Q: What does DFT-PBEsol give for CoFe in Cmmm, #65?
A: The volume per atom is 11.0 Å³/atom.
As measured, CoFe (Pm-3m) has a volume of 11.66 Å³/atom (diffraction).